Ge1 S1 Sn1 Te1 (No. 123)
functional: PET-MAD-S 1.6 (machine-learned potential)
E$_{form}$: -0.07 eV/atom

B1 Co4 Fe2 W6 (No. 227)
functional: PBE
E$_{form}$: -0.07 eV/atom

Al2 Lu1 O6 Sc1 (No. 14)
functional: r²SCAN+D3(BJ)
remark: doubtful: it includes the strain energy of another functional's geometry
E$_{form}$: -3.40 eV/atom

yttrium orthoaluminate (No. 167)
functional: PBE
remark: doubtful: it includes the strain energy of another functional's geometry
E$_{form}$: -3.26 eV/atom
expt.: YAlO3 (perovskite, Pnma): formation enthalpy = -1813.4 kJ/mol (298 K)

ordered Ti$_{0.2}$Zr$_{0.8}$O$_2$ (No. 139)
functional: PBE
remark: doubtful: it includes the strain energy of another functional's geometry
E$_{form}$: -3.27 eV/atom

WMoO6 (Imma)
functional: optB88-vdW
remark: doubtful: it includes the strain energy of another functional's geometry
E$_{form}$: -2.34 eV/atom

Mn1 O3 Sr2 (No. 71)
functional: PBE
E$_{form}$: -2.38 eV/atom

Mg6 S1 Se5 (No. 156)
functional: LAK
remark: doubtful: it includes the strain energy of another functional's geometry
E$_{form}$: -1.47 eV/atom

Au9 In1 Sb1 Sn1 (No. 99)
functional: r²SCAN
remark: doubtful: it includes the strain energy of another functional's geometry
E$_{form}$: 0.02 eV/atom

monoclinic copper germanium sulfide (No. 9)
functional: r²SCAN
E$_{form}$: -0.43 eV/atom
expt.: formation enthalpy = -213.7 kJ/mol (298 K, EMF with Cu4RbCl3I2 solid electrolyte)

Co1 Ru2 Si6 (No. 71)
functional: PBEsol
E$_{form}$: -0.47 eV/atom

TiVSi4 (Amm2)
functional: revTPSS
remark: doubtful: it includes the strain energy of another functional's geometry
E$_{form}$: -0.56 eV/atom

Ba1 O2 P1 Ta1 (No. 123)
functional: SevenNet-l3i5 (machine-learned potential)
E$_{form}$: -1.96 eV/atom

CoMnSbO6 (P42nm)
functional: PBE+U
E$_{form}$: -1.67 eV/atom

niobium diarsenide (No. 139)
functional: PET-MAD-S 1.6 (machine-learned potential)
E$_{form}$: -0.38 eV/atom

GeGa2Te4 (R3m)
functional: rVV10
E$_{form}$: -0.15 eV/atom